DFT results

crystal; space group; system; experimental value; method; remark; result
CO4Sr2(1 1 1) slab; Pnma, No. 62; -; -; r2SCAN+rVV10; about 0.4 eV less on a face of like energy; "VBM depth below vacuum (semi-local functional) 5.35 eV; χ (semilocal DFT) -0.71 eV"
cadmium zinc sulfide CdZn3S4; Pmn2_1, No. 31; -; Cd0.25Zn0.75S (alloy, P63mc): band gap = 3.2 eV (film, optical absorption); hybrid DFT (HSE06); -; calculated band gap 3.06 eV
Ca12O25Te4; P1, No. 1; -; -; DFT (r2SCAN); -; formation energy -2.53 eV atom⁻¹
RbPt2RhSe6; P-31m; -; -; hybrid DFT (HSE06); -; calculated band gap 1.75 eV
GaZrTe3; R-3; -; -; r2SCAN+rVV10; -; formation energy -0.71 eV atom⁻¹
F2La2OSe; P6_3/m, No. 176; -; -; DFT (r2SCAN); -; V/N 19.1 Å³ per atom
titanium tungsten boride TiW2B4; Immm, No. 71; point defect H_i; -; DFT (r2SCAN); -; change in total cell magnetisation on addition of one hydrogen atom 0.00 μB
aluminum ruthenium oxide AlRuO4; P2_1/c, No. 14; (1 1 -1) surface plane; -; DFT (r2SCAN); -; specific surface energy 1.10 J/m²
silver nickel oxide AgNi4O8; I4/m, No. 87; neutral point defect V_O, O-rich; -; DFT (r2SCAN); -; formation enthalpy 1.60 eV
KNaBi2Te4; R-3m; (01-18) surface; -; r2SCAN+rVV10; -; VBM depth below vacuum 4.91 eV
intermetallic Y3Ni; Pnma, No. 62; -; -; DFT (r2SCAN); -; "modulus of rigidity (G) 20 GPa; Young modulus 53 GPa"
ZnAl6As4Se4; F-43m; -; -; hybrid DFT (HSE06); -; calculated band gap 2.15 eV
intermetallic NaTi4W18Bi4; P4/mmm, No. 123; -; -; DFT (r2SCAN); -; "average surface energy of the equilibrium crystal shape 0.65 J/m²; proportion of the equilibrium particle surface occupied by the dominant facet type 79 %; flatness of the Wulff construction 7.27; crystal elongation from the Wulff construction 1; equilibrium morphology sphericity 0.51; formation energy of a 5-nanometer particle 0.126 eV atom⁻¹"
potassium gallium sulfide K7Ga9S16; P1, No. 1; neutral point defect V_Ga, Ga-rich; -; r2SCAN+rVV10; -; formation enthalpy 0.50 eV
MgHf3Zn2Al18; Pmmm; -; -; DFT (r2SCAN); -; V/N 16.5 Å³ per atom
O5Si2Tl2; Fm-3m, No. 225; point defect N_O; -; r2SCAN, against HSE06's band edges; -; "donor depth below E_c 3.56 eV; acceptor level position above E_v 1.83 eV; depth of the deepest N level 1.83 eV"
CsGa3F8; P4/nmm; -; -; r2SCAN+rVV10; -; "ρ 4.63 g/cm^3; energy relative to the most stable decomposition products 42 meV/atom; cohesive energy E_c 4.22 eV atom⁻¹"
copper zinc gallium telluride CuZn2GaTe4; Pc, No. 7; -; -; HSE06 with spin-orbit coupling; -; calculated band gap 1.31 eV
BeN2Si; Pmc2_1, No. 26; -; BeN2Si (wurtzite, P63mc): density = 3.24 g/cm³ (X-ray density); DFT (r2SCAN); -; "ρ 3.25 g/cm^3; energy relative to the most stable decomposition products -141 meV/atom; cohesive energy E_c 5.89 eV atom⁻¹"
calcium ruthenium chloride Ca2RuCl6; C2/m, No. 12; -; -; DFT (r2SCAN); -; bulk modulus B 14 GPa
platinum gallium oxide Pt2GaO6; P4_2/mnm, No. 136; (1 1 1) surface plane; -; DFT (PBEsol); -; specific surface energy 1.74 J/m²
CdGeIn2P4; Pmn2_1, No. 31; -; -; r2SCAN+rVV10; -; magnetization M 0.00 μB per atom
potassium copper sulfide K3CuS2; R-3c, No. 167; -; -; r2SCAN+rVV10; -; bulk modulus B 24 GPa
Ca3Cu3Hf8SrTe6Y2; Cmmm, No. 65; -; -; DFT (r2SCAN); -; "surface energy for the energetically favored orientation and termination 0.06 J/m²; electron work function for the energetically most favorable surface orientation and termination 2.60 eV"